Calculated properties

r2SCAN+U gives Ca1 Ge1 Mn1 O5 in No. 15 a computed Eg (direct) of 1.97 eV.
HSE06 hybrid DFT gives the rubidium bismuth sulfide Rb3BiS3 in No. 198 a computed Eg (direct) of 3.42 eV and a computed SOC-corrected band gap of 3.11 eV.
HSE06 hybrid DFT gives N4 Si2 W1 in No. 194 a computed Eg (direct) of 2.98 eV and a computed SOC-corrected band gap of 2.57 eV.
HSE06 hybrid DFT predicts that the barium tantalum oxide Ba3Ta2O8 in No. 166 has a computed Eg (direct) of 6.10 eV, a computed SOC-corrected band gap of 6.04 eV, a calculated density of 6.54 g/cm³ and a formation energy with respect to competing phases of 42 meV per atom.
HSE06 hybrid DFT gives Ag1 Cu1 Ge1 S4 Zn1 in No. 82 a computed Eg (direct) of 2.08 eV, a computed SOC-corrected band gap of 2.07 eV, a calculated density of 4.48 g/cm³ and a formation energy with respect to competing phases of 1 meV per atom.
HSE06 hybrid DFT gives Ca8 Ga12 O27 in No. 38 a computed Eg (direct) of 4.19 eV, a computed SOC-corrected band gap of 4.19 eV, a calculated density of 3.55 g/cm³ and a formation energy with respect to competing phases of 31 meV per atom.
HSE06 hybrid DFT gives the lead lanthanum hafnium oxide PbLa6HfO12 in No. 148 a computed Eg (direct) of 4.09 eV.
HSE06 hybrid DFT predicts that RbLi2Bi2SbSe3S3 in C2/m has a computed Eg (direct) of 1.92 eV and a computed SOC-corrected band gap of 1.31 eV.
HSE06 hybrid DFT gives the lanthanum aluminum titanium oxide La5Al3Ti3O18 in No. 2 a computed Eg (direct) of 4.32 eV, a calculated density of 5.94 g/cm³ and a formation energy with respect to competing phases of 38 meV per atom.
HSE06 hybrid DFT predicts that ordered In0.25Ga0.75N in No. 31 has a computed Eg (direct) of 2.33 eV and a computed SOC-corrected band gap of 2.33 eV. Experimentally, In0.25Ga0.75N (alloy, wurtzite, P63mc) has a band gap of 2.71 eV (film, spectroscopic ellipsometry). Experimentally, In0.25Ga0.75N (alloy, P63mc) has a band gap of 2.55 eV (film, 105 nm, 295 K, optical transmission).
HSE06 hybrid DFT predicts that orthorhombic perovskite lanthanum manganite has a computed Eg (direct) of 2.99 eV and a calculated density of 6.52 g/cm³. As measured, LaMnO3 (Pnma) has a density of 6600 kg/m³ (298 K, from lattice constants).
HSE06 hybrid DFT gives the rubidium zinc gallium sulfide RbZn3GaS5 in No. 15 a computed Eg (direct) of 3.45 eV.
HSE06 hybrid DFT predicts that kyanite (Al2SiO5) has a computed Eg (direct) of 7.89 eV. In the lab, it shows a band gap of 9.4 eV (kyanite, 300 K, normal-incidence specular reflectance).
HSE06 hybrid DFT predicts that HgMo2Te4 in P-3m1 has a computed Eg (direct) of 1.26 eV.
r2SCAN meta-GGA predicts that the palladium selenide Pd3Se8 in No. 1 has a computed Eg (direct) of 0.78 eV.
HSE06 hybrid DFT predicts that O5 Sb1 Ta1 in No. 14 has a computed Eg (direct) of 2.62 eV.
HSEsol predicts that BaCN2 in R-3m has a computed Eg (direct) of 5.01 eV, a computed SOC-corrected band gap of 3.95 eV, a calculated density of 3.71 g/cm³ and a formation energy with respect to competing phases of -427 meV per atom. When BaCN2 (orthorhombic, Pn21a or Pnma) is measured, the density is 3.11 g/cm³ (single crystal, X-ray density, X-ray diffraction).
r2SCANh gives the lithium bismuth selenide Li7BiSe2 in No. 72 a computed Eg (direct) of 2.20 eV, a computed SOC-corrected band gap of 1.69 eV, a calculated density of 3.76 g/cm³ and a formation energy with respect to competing phases of 43 meV per atom.
HSE06 hybrid DFT gives the dysprosium palladium antimonide DyPdSb in No. 216 (remark: 4f levels left out) a computed Eg (direct) of 1.33 eV and a computed SOC-corrected band gap of 0.37 eV.
r2SCANh predicts that CuHg2Cd8MoTe8Se4 in Cm has a computed Eg (direct) of 0.81 eV, a calculated density of 6.11 g/cm³ and a formation energy with respect to competing phases of 128 meV per atom.
HSE06 hybrid DFT predicts that Y2Si2O7 (yttrium pyrosilicate) in No. 15 has a computed Eg (direct) of 6.22 eV.
HSE06 hybrid DFT gives Al7 Li1 N6 O2 in No. 10 a computed Eg (direct) of 5.29 eV.
HSE06 hybrid DFT gives Al1 In2 Mg3 P3 Se3 in No. 31 a computed Eg (direct) of 2.62 eV.
HSE06 hybrid DFT gives Ge2 Hf1 N4 in No. 164 a computed Eg (direct) of 2.61 eV and a computed SOC-corrected band gap of 2.38 eV.
r2SCAN meta-GGA gives orthorhombic perovskite barium cerate in No. 62 a computed Eg (direct) of 2.51 eV. When it is measured, the band gap is 4.1 eV (optical absorption).
HSE06 hybrid DFT gives B1 Na1 O5 Si1 Zn1 in No. 79 a computed Eg (direct) of 5.25 eV.
HSE06 hybrid DFT predicts that the calcium hafnium oxide CaHf4O9 in No. 2 has a computed Eg (direct) of 6.23 eV.
HSE06 hybrid DFT gives BaFe2(P2O7)2 in P-1 a computed Eg (direct) of 4.17 eV, a calculated density of 3.45 g/cm³ and a formation energy with respect to competing phases of -21 meV per atom.
HSE06 hybrid DFT predicts that Ag8 B7 Gd1 Hg15 Se32 Zn1 in No. 1 has a computed Eg (direct) of 1.14 eV.
r2SCAN meta-GGA predicts that MgO (magnesium oxide) has a computed Eg (direct) of 5.68 eV. In experiments on it, the band gap is 7.83 eV (rock salt).
r2SCANh gives the strontium beryllium antimonide Sr2BeSb2 in No. 132 a computed Eg (direct) of 0.64 eV, a calculated density of 4.72 g/cm³ and a formation energy with respect to competing phases of 51 meV per atom.
HSE06 hybrid DFT predicts that Br2 Ca1 O2 Pb2 in No. 62 has a computed Eg (direct) of 3.68 eV.